DFT (r2SCAN) predicts that MgCu2-type Al2Sr in Fd-3m has a lattice constant a of 8.265 Å. In the lab, Al2Sr (Fd-3m) shows a = 8.325 Å.

DFT (PBEsol) predicts that GaAgCaSb2 in P3m1 has a lattice constant a of 4.527 Å and a lattice constant c of 7.358 Å.

DFT (PBEsol) predicts that the Ti(In) defect in AlInS3 in R3c (substituted fraction x = 1/6) has a lattice constant a of 6.269 Å, a lattice constant c of 16.74 Å, a mean distance from the doped site to its 6 nearest neighbours of 2.465 Å and a change in volume per atom of -1.312 %.

DFT (PBE) gives V substituting for Cr in Cr in Im-3m (12.5% V) (remark: doubtful) a lattice constant a of 2.863 Å, a mean distance from the doped site to its 8 nearest neighbours of 2.480 Å and a change in volume per atom of 1.645 %.

DFT (PBE) predicts that the Mg(Al) defect in AlInO3 in P63/mmc (substituted fraction x = 1/6) has a lattice constant a of 3.307 Å, a lattice constant c of 12.11 Å, a mean distance from the doped site to its 5 nearest neighbours of 2.061 Å and a change in volume per atom of 2.059 %.

DFT (PBEsol) predicts that a slab cut parallel to the (010) plane of PtGe (platinum monogermanide) (thickness ≈ 7 Å) has a lattice constant a of 5.740 Å, a lattice constant b of 6.091 Å, a mean distance to the nearest neighbour of 2.460 Å and a height between the outermost atoms of 5.729 Å.

DFT (PBE) gives ordered Cd0.5Zn0.5Se0.5Te0.5 in P3m1 a lattice constant a of 4.372 Å and a lattice constant c of 7.168 Å.

PBE+D3(BJ) gives As2O3 (arsenic(III) oxide) in P21/c a lattice constant a of 10.78 Å, a lattice constant b of 4.563 Å, a lattice constant c of 13.34 Å, a density of 4.032 g/cm³, a mean distance to the nearest neighbour of 1.820 Å and a β of the conventional cell of 96.39 °. Experiment gives As2O3 (amorphous) a density of 3738 kg/m³ (298 K).

DFT (PBE) gives the Cl(S) defect in thiospinel Ti2CuS4 in Fd-3m (12.5% Cl-doped) a lattice constant a of 10.07 Å, a mean distance from the doped site to its 4 nearest neighbours of 2.582 Å and a change in volume per atom of 1.462 %.

DFT (PBEsol) predicts that SnC (tin carbide) in P63mc has a lattice constant a of 3.555 Å and a lattice constant c of 11.62 Å.

DFT (PBE) predicts that LiGaGe-type lithium zinc antimonide has a lattice constant a of 4.462 Å, a lattice constant c of 7.232 Å, a density of 5.168 g/cm³, a mean distance to the nearest neighbour of 2.755 Å and a shortest distance between two atoms of 2.713 Å. When it is measured, a = 4.42 Å and the density is 5.222 g/cm³ (GaGeLi type).

DFT (PBEsol) gives the Cl(Se) defect in Cd3SeTe2 in I-4m2 (20% Cl-doped) a lattice constant a of 4.539 Å, a lattice constant c of 18.97 Å, a mean distance from the doped site to its 4 nearest neighbours of 2.824 Å and a change in volume per atom of 1.047 %.

DFT (PBE) gives WN (tungsten mononitride) in P63mc a lattice constant a of 2.918 Å, a lattice constant c of 6.457 Å, a density of 13.80 g/cm³, a mean distance to the nearest neighbour of 2.005 Å and a shortest distance between two atoms of 2.005 Å. When WN (hexagonal, P-6m2) is measured, the density is 15940 kg/m³.

DFT (r2SCAN) gives InSc2N3 in P4/mmm a lattice constant a of 3.214 Å, a lattice constant c of 13.74 Å, a density of 5.775 g/cm³, a mean distance to the nearest neighbour of 2.249 Å and a mean distance from Sc to its 6 nearest neighbours of 2.271 Å.

DFT (r2SCAN) gives SnTiBa2O6 in P4/mmm a lattice constant a of 5.744 Å, a lattice constant c of 4.079 Å, a density of 6.629 g/cm³, a mean distance to the nearest neighbour of 2.176 Å and a mean distance from Ba to its 12 nearest neighbours of 2.876 Å.

PBE+D3(BJ) predicts that ZrNCl (zirconium nitride chloride) in R-3m has a lattice constant a of 3.602 Å and a lattice constant c of 27.52 Å. Experiment gives ZrNCl (R-3m) a = 3.605, c = 27.672 Å (single crystal, single-crystal X-ray diffraction).

DFT (PBEsol) predicts that the Ag(Cd) defect in ordered Cd0.5Zn0.5S in P3m1 (substituted fraction x = 1/9) has a lattice constant a of 3.915 Å, a lattice constant c of 6.550 Å, a mean distance from the doped site to its 4 nearest neighbours of 2.451 Å and a change in volume per atom of -0.820 %.

DFT (PBEsol) predicts that the Si(Al) defect in ordered Sc0.5Al0.5N in C2/m (+1% (001) biaxial strain ({311} of the parent cubic lattice), 1 out of 8 replaced) has a lattice constant a of 10.13 Å, a lattice constant b of 3.055 Å, a lattice constant c of 5.240 Å, a mean distance from the doped site to its 6 nearest neighbours of 2.026 Å and a change in volume per atom of -0.086 %.

DFT (PBEsol) predicts that AuLaO2 in R-3m has a lattice constant a of 3.854 Å and a lattice constant c of 17.71 Å.

DFT (PBE) predicts that the B(Ge) defect (site 2 of 2) in 4H-germanium in P63/mmc (substituted fraction x = 1/32) has a lattice constant a of 4.017 Å, a lattice constant c of 13.23 Å, a mean distance from the doped site to its 4 nearest neighbours of 2.187 Å and a change in volume per atom of -3.636 %.

DFT (r2SCAN) gives Zn2MgO3 in P3m1 a lattice constant a of 3.255 Å and a lattice constant c of 15.51 Å.

DFT (PBE) gives the B(C) defect (site 1 of 2) in Si4C3Ge in I-42m (substituted fraction x = 1/12) a lattice constant a of 4.706 Å, a lattice constant c of 9.378 Å, a mean distance from the doped site to its 4 nearest neighbours of 2.023 Å and a change in volume per atom of 1.030 %.

DFT (r2SCAN) predicts that Ag2PdO2 in Immm has a lattice constant a of 3.014 Å, a lattice constant b of 4.556 Å and a lattice constant c of 9.935 Å. As measured, it has a = 3.008 Å (X-ray powder diffraction, on the paper's own axes).

DFT (PBEsol) predicts that TiAl3 (titanium trialuminide) in C2/m has a lattice constant a of 9.531 Å, a lattice constant b of 2.850 Å and a lattice constant c of 9.615 Å.